DFT results

a learned potential, on a structure that the potential relaxed and DFT didn't predicts that monoclinic Nb1 O15 P5 (No. 5) has a volume of the MLFF-optimized structure without DFT optimization of 13.72 A^3/atom, an E_f (MLIP energy and geometry, not DFT-relaxed) of -2.369 eV per atom and a MLIP energy above competing phases (MLIP-relaxed structure, no DFT relaxation) of 49 meV per atom.

a learned potential, on a structure that the potential relaxed and DFT didn't gives hexagonal As1 Tc1 (No. 187) a volume of the MLFF-optimized structure without DFT optimization of 15.66 A^3/atom, an E_f (MLIP energy and geometry, not DFT-relaxed) of -0.112 eV per atom and a MLIP energy above competing phases (MLIP-relaxed structure, no DFT relaxation) of 172 meV per atom.

a learned potential, on a structure that the potential relaxed and DFT didn't predicts that orthorhombic B1 Na3 O3 (No. 58) has a volume of the MLFF-optimized structure without DFT optimization of 11.84 A^3/atom, an E_f (MLIP energy and geometry, not DFT-relaxed) of -2.223 eV per atom and a MLIP energy above competing phases (MLIP-relaxed structure, no DFT relaxation) of 8 meV per atom. In experiments on B1 Na3 O3 (P21/c), the volume is 12.18 Å³/atom (diffraction).

a learned potential, on a structure that the potential relaxed and DFT didn't predicts that orthorhombic B2 Ni1 Ta1 (No. 62) has a volume of the MLFF-optimized structure without DFT optimization of 9.46 A^3/atom, an E_f (MLIP energy and geometry, not DFT-relaxed) of -0.646 eV per atom and a MLIP energy above competing phases (MLIP-relaxed structure, no DFT relaxation) of -45 meV per atom. As measured, it has a volume of 9.58 Å³/atom (diffraction).